Calculated properties

According to GLLB-SC, a 2D sheet of Br2Cd has a theoretical bandgap energy of 5.41 eV.
At the DFT-HSE06 level, Na3O4P [I-42m, tetragonal] shows a theoretical bandgap energy of 5.49 eV.
At the HSE06@PBE level, Al2AsSb [R3m, rhombohedral] shows a theoretical bandgap energy of 1.08 eV.
At the rSCAN level, Al2NiTa [I-4m2, tetragonal] (+3% uniaxial strain along [110]) shows a theoretical bandgap energy of 0.00 eV.
At the HSE06+D3(BJ) level, antifluorite Li2O (+2.4% biaxial strain in the (110) plane) shows a theoretical bandgap energy of 6.48 eV. When unstrained Li2O (Fm-3m) is measured, the band gap is 8.0 eV.
At the PBE+D3(BJ) level, Ba2O6PbSn [Fm-3m, cubic] (-1% biaxial strain in the (001) plane) shows a theoretical bandgap energy of 0.00 eV.
According to PBE0@PBE, MoS4Se4W3 [Cm, monoclinic] (+1.6% biaxial strain in the (100) plane, other dimensions held) has a theoretical bandgap energy of 1.93 eV.
According to DFT-PBEsol, C6MoNbRu4 [P-6m2, hexagonal] (+1.5% uniaxial strain along [0001]) has a theoretical bandgap energy of 0.00 eV.